PBEsol gives O4TiZr (space group C2/m) (+0.75% equibiaxial strain in (010)) (remark: without LO-TO splitting) a top zone-centre optical mode of 826 cm-1. Experiment gives unstrained O4TiZr (alloy, Pbcn) a highest zone-centre phonon of 799 cm⁻¹ (Raman spectroscopy).
SevenNet-l3i5 (machine-learned potential) predicts that MgOSrTe (space group Cmcm) has a lowest q = 0 optical phonon frequency ν_opt (minus sign if imaginary) of -132.3 cm-1.
LDA predicts that PdSn4 (space group Ccce) (in the AuSn4 lattice) has an avg. NN distance rNN of 2.796 angstrom and an avg. NN distance at the Pd site (8 neighbors) of 2.800 angstrom.
PBEsol predicts that GaSb (space group F-43m) (in the InSb lattice) (remark: doubtful) has a longitudinal sound speed in the polycrystalline material of 3.265 km s⁻¹, a S-wave velocity of the polycrystalline material of 2.225 km s⁻¹ and a Debye temperature ΘD from the average sound velocity of 222.3 K. Experiment gives unstrained GaSb (cubic, F-43m) a Debye temperature of 269 K (300 K).
PBEsol gives Ba3HfO9Ti2 (space group Cm) an E_f of -3.31 eV per atom.
PBE predicts that TiSiO4 (space group I41md) (at 6 GPa) has a volume strain εV of -2.481 %.
PET-OMat-S (machine-learned potential) predicts that Li2GeTeO6 (space group R3) (-1% biaxial strain in the (11-20) plane) has a strain-induced change in total energy of 1.928 meV/atom and an average in-plane normal stress (+ tensile, − compressive) of -3.282 GPa.
PBEsol predicts that HgMgTe3Zn (space group Imm2) (uniaxially strained by -2% along [010]) has a computed Eg (direct) of 0.670 eV.
RPBE predicts that Al2BiO6Sc (space group R3) has a harmonic mean of the directional hole effective masses of 1.643 m_0.
LDA predicts that S3Se3Sn2Ti (space group P3m1) (remark: doubtful: it includes the strain energy of another functional's geometry) has an E_f of -0.67 eV per atom.
optB86b-vdW gives NbSSe3W (space group P3m1) (+1% equibiaxial strain in (0001)) a DOS within ~0.2 eV of EF of 0.495 states/eV per atom.
LDA gives Cl2Ge (space group P-3m1) a mean atomic volume of 23.4 Å3/atom.
PBE predicts that Br2Li4Se2Sr (space group P4/mmm) has a computed Eg (direct) of 2.698 eV.
PBE predicts that alpha′-CoFe has a mean atomic volume of 11.5 Å3/atom. In experiments on CoFe (Pm-3m), the volume is 11.66 Å³/atom (diffraction).
HSE06@PBE gives a sheet of BP an electron affinity of 3.98 eV.
MACE-MPA-0 (machine-learned potential) gives ScHf2NbO8 (space group Cmm2) a mean atomic volume of 12.5 Å3/atom.